First-principles data

Within DFT (PBEsol), spinel ZnIn2O4 in Fd-3m is found to have a lowest optical phonon frequency at Γ (imaginary shown as negative) of 76.05 cm^-1, a κl,avg (300 K) of 18.06 W/m-K and a mean κ_lat of the monoisotopic crystal at T = 300 K of 18.25 W/m-K.
Measurements on unstrained ZnSe (cubic, F-43m) find a band gap of 2.67 eV (300 K). zinc-blende ZnSe in F-43m (+0.75% biaxial strain in the (001) plane) was studied in PBE0@PBE, where its calculated band-gap energy equals 3.05 eV.
rhombohedral InBPSb in R3m (biaxial ε∥ = +1.5%, (0001) plane) was studied in optB88-vdW, where its strain energy equals 4.679 meV per atom and its average in-plane normal stress (+ tensile, − compressive) equals 2.132 GPa.
As measured, MgO (Fm-3m) has a volume of 9.34 Å³/atom (296 K, diffraction). Within PBE+D3(BJ), MgO in Fm-3m is found to have a mean atomic volume of 9.3 A^3/atom.
Within DFT (LDA), rhombohedral MoWN in R3m is found to have a mean atomic volume of 11.7 A^3/atom.
Within DFT (PBE), tetragonal Ru2LaP2 in I4/mmm is found to have a mean atomic volume of 17.9 A^3/atom.
Within DFT (PBEsol), D022 tantalum trialuminide (at 3 GPa) is found to have a DOS within ~0.2 eV of EF of 0.150 states/eV per atom, an intraband plasma frequency ωp (isotropic average) of 1.986 eV, a Drude ħω_p (ab-plane component) of 1.940 eV, a free-carrier plasma energy in the c direction of 2.073 eV, a ⟨ρλ⟩ (orientational average) of 52.02 10⁻¹⁶ Ω m² and an in-plane ρ0 × λ (⊥ c) of 58.31 10⁻¹⁶ Ω m².
Experiment gives unstrained LiPN2 (I-42d) a volume of 9.31 Å³/atom (diffraction). Within MACE-MPA-0 (machine-learned potential), tetragonal LiPN2 in I-42d (uniaxial [100] strain of +2%) is found to have a mean atomic volume of 9.6 A^3/atom.